- (0001) α-cobalt metal surface, 6.0 Å film: GGA-PBE work function φ 4.99 eV [experimental value: work function = 5.1 eV (hcp, (0001) face, 300 K, photoemission)]
- CdPb₃SSe₃ (R3m), neutral point defect Pb_S, 32-atom cell, from the pure elements: PET-MAD-S 1.6 (machine-learned potential) formation energy 3.07 eV
- CoRh (R-3m): GGA-PBE N(E) within ~0.2 eV of EF 1.465 states/eV per atom, avg. Fermi velocity vF 3.486 10⁵ m/s, spin polarization P close to the Fermi level -33.87 %, largest on-site spin moment 1.935 Bohr magnetons
- Ni6PSn2 (P-62m): PET-OMat-S (machine-learned potential) E_form -0.29 eV atom⁻¹